DFT results

cubic quadruple perovskite Mn7PbO12 by PBE+U → maximum local spin moment 4.010 μB [measured: Mn7PbO12 (R-3): ordered moment 3.64 μB (for Mn, the largest of three sites' main Fourier components, at 1.5 K, by neutron diffraction, on a powder)]
LaAlPAs in Pmm2 by PET-MAD-S 1.6 (machine-learned potential) (remark: without LO-TO splitting) → ω_max(Γ) 403 cm^-1
ScBP2 in No. 38, at 4 GPa by PET-OMAD-S (machine-learned potential) → volume per atom 14.7 Å^3/atom
VPtNi in No. 47, +1.5% (001) biaxial strain by PBEsol → calculated band-gap energy 0.00 eV
AuCuSn2 in R-3 by PET-MAD-S 1.6 (machine-learned potential) (remark: without LO-TO splitting) → ω_max(Γ) 209 cm^-1
Ge3Si11 in Imm2, at 6 GPa by PBE → volume per atom 19.8 Å^3/atom
Ca3SSe2 in P-6m2, P-6m2 order with 25% unlike pairs by PBE → formation energy from the elements -1.99 eV atom⁻¹
GeSi2C2Sn in No. 8, -0.75% (100) biaxial strain by PBEsol → volume per atom 14.9 Å^3/atom
Cd4HgTe5 in I-4, +2% biaxial strain in the (001) plane by PBEsol → volume per atom 34.6 Å^3/atom
MnVGaSn2 in No. 64 by PBE → length of lattice vector a 5.596 Å, b 18.77 Å, c-axis length 6.772 Å
TiNbGe2 in Pmm2 by WC → density of electronic states g(E) within roughly 0.2 eV on either side of the Fermi level 0.508 states/eV per atom, average electron speed at the Fermi level 5.231 10⁵ m/s
K3ScV2O8 in P-3m1 by PBE+U → length of lattice vector a 5.850 Å, c-axis length 7.587 Å [measured: a = 5.764, c = 7.475 Å (single crystal, 293 K, single-crystal X-ray diffraction)]
Ba3ZrTi2O9 in No. 99, +1% strain applied along the [001] axis by MACE-MPA-0+D3(BJ) (machine-learned potential) → volume per atom 13.8 Å^3/atom
Pb2CdCl6 in No. 156 by LDA → bulk modulus B_0 24 GPa
Fe2CoNi in No. 225 by PBEsol → magnetic moment 1.97 μB/atom
aluminum antimonide (AlSb) in No. 216, -1.2% (111) biaxial strain by PBEsol → volume per atom 28.8 Å^3/atom [measured: unstrained AlSb (F-43m): volume 28.86 Å³/atom (diffraction)]
Ti4NbN5 in No. 166 by PET-MAD-S 1.6 (machine-learned potential) → volume per atom 9.8 Å^3/atom
alpha-germanium telluride, uniaxially strained by +1.5% along [11-20], zero transverse strain by PBE0@PBE → calculated minimum direct band gap 1.292 eV
Mg3SeTe2 in No. 44, +1.5% (010) biaxial strain by CHGNet 0.3.0 (machine-learned potential) (remark: without LO-TO splitting) → ω_max(Γ) 237 cm^-1
Sr2TiMnO6 in No. 225, +2.4% (001) biaxial strain by r2SCAN → maximum local spin moment 2.713 μB
Pb2HfSnO6 in No. 25, in the unit cell of Pb2TiSnO6 by HSE06 → calculated minimum direct band gap 3.651 eV
MnPtO3 in R3c by WC → magnetic moment 0.00 μB/atom
Mg2GeSiO6 in No. 146, R3 ordering, 75% unlike pairs by PBEsol (remark: doubtful: it includes the strain energy of another functional's geometry) → E − E(R3 order, 25% unlike pairs) 74.14 meV/atom
TaNbO5 in Pmm2, +1% uniaxial strain along [001] by PBE → directional harmonic mean hole mass ⟨1/m_h*⟩⁻¹ 1.913 m_0, E(ε) − E(0) 1.048 meV/atom, stress along the uniaxial loading direction (positive for tension) 2.704 GPa
SnSSe in No. 164, +1% (0001) biaxial strain by PBE+D3(BJ) → calculated minimum direct band gap 0.941 eV
Zn6S2Se3Te in No. 156 by HSE06@PBE → calculated band-gap energy 1.23 eV
VN in P63/mmc, +0.5% biaxial strain in the (0001) plane by GFN1-xTB (tight binding) → volume per atom 8.2 Å^3/atom [measured: unstrained VN (Fm-3m): volume 8.82 Å³/atom (293 K, diffraction)]
AgSn2 in P6/mmm, at 2 GPa by PBE → volume per atom 24.0 Å^3/atom
Ba2FeVO6 in No. 25 by PBEsol → d_max from V to its first coordination shell 1.932 Å
TaNb2Ru3 in No. 123, -3.6% (100) biaxial strain by PW91 → density of electronic states g(E) within roughly 0.2 eV on either side of the Fermi level 1.176 states/eV per atom
Ti3AlN in No. 221, uniaxially strained by +3% along [110], zero transverse strain by HSE06 → calculated band-gap energy 0.00 eV
half-Heusler lithium zinc nitride by vdW-DF-C09 → min. optical phonon freq. at Γ (imag. as negative) 397.6 cm^-1